DFT results

chalcopyrite AgAlS2 by rev-vdW-DF2 → length of lattice vector a 5.717 Å, unit cell dimension c 10.396 Å; vs experimental value: a = 5.7 Å (chalcopyrite, 300 K)
delafossite AgInO2 by optB88-vdW → length of lattice vector a 3.314 Å, unit cell dimension c 19.068 Å; vs experimental value: a = 3.276, c = 18.875 Å (3-layer polytype, powder X-ray diffraction)
spinel Tm2CdS4 by HSEsol → length of lattice vector a 11.013 Å; vs experimental value: a = 11.085 Å (spinel)
lorandite (TlAsS2) by DFT-LDA → length of lattice vector a 5.906 Å, unit cell dimension b 11.095 Å, unit cell dimension c 11.818 Å, beta 104.38 degrees
α-Na2B4O7 by DFT (PBEsol) → length of lattice vector a 6.552 Å, unit cell dimension b 8.674 Å, unit cell dimension c 10.515 Å, unit cell angle ∠(b, c) 93.15 degrees, beta 94.49 degrees, unit-cell parameter γ 90.72 degrees
AlBr3 (space group No. 14) by BLYP (remark: it relaxed far from the starting structure) → length of lattice vector a 11.247 Å, unit cell dimension b 12.544 Å, unit cell dimension c 17.357 Å, beta 95.57 degrees
rhombohedral BiI3 (space group R-3) by r²SCAN+D3 → length of lattice vector a 7.584 Å, unit cell dimension c 20.999 Å; vs experimental value: a = 7.498 Å (BiI3 type)
alpha-BiFeO3 by vdW-DF2 → length of lattice vector a 5.731 Å, unit cell dimension c 14.386 Å; vs experimental value: a = 5.571, c = 13.872 Å (R3c, ceramic, 298 K, XRD Rietveld refinement)
Cs3Sb2Br9 (space group No. 164) by DFT (r2SCAN) → length of lattice vector a 7.983 Å; vs experimental value: a = 7.902, c = 9.712 Å (layered vacancy-ordered perovskite, 300 K, powder XRD)
YbTe (space group No. 225) by vdW-DF3-opt2 → length of lattice vector a 6.216 Å; vs experimental value: a = 6.37 Å (diffraction)
YGa2 (space group No. 191) by optB86b-vdW → length of lattice vector a 4.191 Å, unit cell dimension c 4.067 Å; vs experimental value: a = 4.2, c = 4.1 Å
α-Zn3P2 (space group No. 137) by DFT (PBEsol) → length of lattice vector a 7.975 Å, unit cell dimension c 11.246 Å; vs experimental value: a = 8.12 Å (tP40)
CeB4 (space group No. 127) by RPBE → length of lattice vector a 7.217 Å, unit cell dimension c 4.100 Å; vs experimental value: a = 7.205, c = 4.091 Å (tetragonal)
Heusler Ni2HfGa by DFT (r2SCAN) → length of lattice vector a 6.025 Å; vs experimental value: a = 6.045 Å (diffraction)
BaGa4Se7 (space group No. 7) by AM05 → length of lattice vector a 7.652 Å, unit cell dimension b 6.573 Å, unit cell dimension c 14.826 Å, beta 120.92 degrees; vs experimental value: a = 7.625, b = 6.511, c = 14.702 Å (X-ray diffraction, on the paper's own axes)
Ba2V2Te2O11 (space group No. 11) by DFT (PBE) → length of lattice vector a 7.658 Å, unit cell dimension b 7.771 Å, unit cell dimension c 9.750 Å, beta 93.98 degrees
cubic ZnTe by DFT-LDA → length of lattice vector a 5.996 Å; vs experimental value: a = 6.102 Å (sphalerite, 298 K)
β-MnB by DFT (r2SCAN) → length of lattice vector a 5.482 Å, unit cell dimension b 2.957 Å, unit cell dimension c 4.107 Å; vs experimental value: a = 5.539, b = 2.962, c = 4.127 Å (single crystal, 295 K, single-crystal X-ray diffraction, on the paper's own axes)
rhombohedral CsGeI3 by r²SCAN+rVV10 → length of lattice vector a 8.322 Å, unit cell dimension c 10.510 Å; vs experimental value: a = 8.358, c = 10.61 Å (293 K, diffraction)
TlCl (space group Pm-3m) by HSE06+D3 (remark: D3 may have made this false) → length of lattice vector a 3.794 Å; vs experimental value: a = 3.83 Å (CsCl type, 298 K)
Ni2SiO4 (space group No. 227) by vdW-DF2 → length of lattice vector a 8.269 Å; vs experimental value: a = 8.043 Å (γ (spinel), 296 K, X-ray diffraction)
hexagonal CrH (space group P63/mmc) by hybrid DFT (HSE06) → length of lattice vector a 2.924 Å, unit cell dimension c 4.746 Å; vs experimental value: a = 2.727 Å (hcp)
yellow InCl by r²SCAN0 → length of lattice vector a 12.437 Å; vs experimental value: a = 12.368 Å (cubic)
L21 Ni2TiGa by DFT (r2SCAN) → length of lattice vector a 5.831 Å; vs experimental value: a = 5.88 Å (diffraction)
tetragonal BaTiO3 (space group P4mm) by HSEsol → length of lattice vector a 3.931 Å, unit cell dimension c 4.031 Å; vs experimental value: a = 3.996, c = 4.031 Å (neutron powder diffraction)
TlHgCl3 (space group Pnma) by DFT (r2SCAN) → length of lattice vector a 9.191 Å, unit cell dimension b 4.362 Å, unit cell dimension c 14.116 Å; vs experimental value: a = 9.16, b = 4.355, c = 14.04 Å (powder X-ray diffraction, on the paper's own axes)
Hg3AsS4Br (space group No. 186) by SCAN → length of lattice vector a 7.466 Å, unit cell dimension c 9.574 Å; vs experimental value: a = 7.43, c = 9.364 Å (hexagonal)
chiolite Na5Al3F14 by DFT (PBEsol) → length of lattice vector a 7.021 Å, unit cell dimension c 10.449 Å; vs experimental value: a = 7.014, c = 10.402 Å (chiolite, single crystal, 298 K, X-ray diffraction)
Sr2InNbO6 (space group P21/c) by HSEsol → length of lattice vector a 5.672 Å, unit cell dimension b 5.714 Å, unit cell dimension c 9.840 Å, beta 125.27 degrees; vs experimental value: a = 5.733, b = 5.748 Å (X-ray powder diffraction, on the paper's own axes)
NaSc(SeO3)2 (space group Pnma) by hybrid DFT (HSE06) → length of lattice vector a 12.926 Å, unit cell dimension b 5.495 Å, unit cell dimension c 8.216 Å; vs experimental value: a = 12.807, b = 5.465, c = 8.141 Å (298 K, diffraction, on the paper's own axes)
weissbergite (TlSbS2) (space group No. 2) by rVV10 → length of lattice vector a 6.188 Å, unit cell dimension b 6.677 Å, unit cell dimension c 11.957 Å, unit cell angle ∠(b, c) 104.85 degrees, beta 96.27 degrees, unit-cell parameter γ 107.02 degrees; vs experimental value: a = 6.123, b = 6.293, c = 11.838 Å (on the paper's own axes)
L12 LiAl3 by vdW-DF-cx → length of lattice vector a 4.021 Å; vs experimental value: a = 4.01 Å (δ' (L1_2), precipitate in Al-Li alloys)